{"formula": "tetragonal PZT 50/50", "sg": "P4mm", "xc": "DFT-HSE06", "calculated largest spacing between adjacent energy levels near the Fermi level [eV]": 3.655, "calculated energy gap between occupied and unoccupied states [eV]": 3.655}
{"formula": "orthorhombic hafnium germanate", "sg": "Cmmm", "case": "(100) surface, 6.5 Å film", "xc": "PBE0@PBE", "calculated VBM–CBM gap [eV]": 4.34}
{"formula": "orthorhombic CHf4N3", "sg": "Cmmm", "case": "neutral vacant hafnium site (next to 1 C and 5 N), 32-atom cell, from the pure elements", "xc": "DFT-PBEsol", "formation energy [eV]": 3.43}
{"formula": "Sn3Si5", "sg": "Pm", "xc": "DFT-PBE", "avg. distance from Sn to its 4 NNs [Å]": 2.648}
{"formula": "LiZnN", "sg": "F-43m", "case": "(110) surface, 5.2 Å film", "xc": "RPBE+D3", "conduction band minimum below the vacuum level [eV]": 3.26}
{"formula": "trigonal GeSe8Sn3", "sg": "P-3m1", "xc": "PBE+D3(BJ)", "volume per atom [A^3/atom]": 24.6}
{"formula": "LiGaS2", "sg": "Pna21", "case": "(100) surface, 9.8 Å film", "xc": "DFT-PBEsol", "calculated minimum direct band gap [eV]": 2.465, "experiment": "bulk LiGaS2 (orthorhombic Pna21): band gap 4.15 eV (single crystal, optical absorption)"}
{"formula": "monoclinic GeS2Sn", "sg": "P21/m", "case": "2D sheet, 2 layers", "xc": "DFT-r2SCAN", "conduction band minimum below the vacuum level [eV]": 3.84}
{"formula": "ZrCuInBi", "sg": "P4/nmm", "xc": "PET-OMat-S (machine-learned potential)", "volume per atom [A^3/atom]": 21.3}
{"formula": "GeSiCSn", "sg": "P63mc", "case": "Al substituting for Ge, 1 in 8", "xc": "vdW-DF-cx", "remark": "doubtful: it includes the strain energy of another functional's geometry", "ΔE_sub [eV]": 0.63}
{"formula": "AuPd", "case": "(11-20) thin film, about 8 Å thick ({110} on the underlying cubic axes), with Ag for the outermost Pd", "xc": "DFT-PBEsol", "remark": "doubtful", "N(E) within ~0.2 eV of EF [states/eV per atom]": 0.369}
{"formula": "monoclinic Al2As5B3InSb", "sg": "Cm", "xc": "PET-OMat-S (machine-learned potential)", "E_f [eV atom⁻¹]": 0.09}
{"formula": "Hf2Ta3C5", "sg": "Immm", "xc": "DFT-PBEsol", "N(E) within ~0.2 eV of EF [states/eV per atom]": 0.297}
{"formula": "orthorhombic CrGeTe2", "sg": "Pnnm", "case": "(001) surface, 6.1 Å film", "xc": "DFT-PBEsol", "N(E) within ~0.2 eV of EF [states/eV per atom]": 0.496, "spin polarization near EF [%]": 55.52, "maximum atom-resolved spin moment [μB]": 3.717}
{"formula": "chalcopyrite BeSiN2", "sg": "I-42d", "case": "(110) surface, 10.1 Å film", "xc": "DFT-PBE", "valence band maximum below the vacuum level [eV]": 6.11}
{"formula": "ZrSn2S6", "sg": "C2/m", "case": "sheet, 2 layers", "xc": "r²SCAN+D3(BJ)", "mean nearest-neighbour (NN) spacing [Å]": 2.560, "z_max − z_min of the atomic positions [Å]": 8.903, "mean interlayer distance [Å]": 5.964}
{"formula": "trigonal CN2Ti3", "sg": "P-3m1", "xc": "vdW-DF-cx", "remark": "doubtful: it includes the strain energy of another functional's geometry", "E_f [eV atom⁻¹]": -1.67}
{"formula": "trigonal In3Ni2", "sg": "P-3m1", "case": "(0001) surface, 10.7 Å film", "xc": "DFT-PBE", "E_vac − EF [eV]": 4.12}
{"formula": "rhombohedral BaO2Sr", "sg": "R-3m", "case": "(11-20) surface, 5.7 Å film", "xc": "DFT-PBE", "conduction band minimum below the vacuum level [eV]": 1.70}
{"formula": "trigonal AlInN2", "sg": "P3m1", "case": "neutral antisite aluminum on the indium sublattice (site 2 of 4), 48-atom cell", "xc": "HSE06+D3(BJ)", "calculated largest spacing between adjacent energy levels near the Fermi level [eV]": 1.548, "calculated energy gap between occupied and unoccupied states [eV]": 1.548, "experiment": "Al0.5In0.5N (alloy, wurtzite, P63mc): optical gap 2.56 eV (film, sputtered on sapphire, degenerate n-type 10^20-10^21 cm-3, Burstein-Moss shifted)"}
{"formula": "Zn2HgSeTe2", "sg": "P3m1", "xc": "DFT-PBEsol", "length of lattice vector a [Å]": 4.294, "unit cell dimension c [Å]": 10.62}
{"formula": "monoclinic magnesium metavanadate", "sg": "C2/m", "case": "(110) surface, 6.5 Å film", "xc": "LAK", "valence band maximum below the vacuum level [eV]": 7.89}
{"formula": "rhombohedral CdS4SeZn4", "sg": "R3m", "case": "(11-20) surface, 5.8 Å film", "xc": "DFT-PBEsol", "mean nearest-neighbour (NN) spacing [Å]": 2.303, "slab thickness between the outermost nuclei [Å]": 4.466, "minimum nearest-neighbour distance [Å]": 2.246}
{"formula": "trigonal BGaP2", "sg": "P3m1", "case": "(11-20) surface, 7.1 Å film", "xc": "DFT-PBE", "valence band maximum below the vacuum level [eV]": 5.18}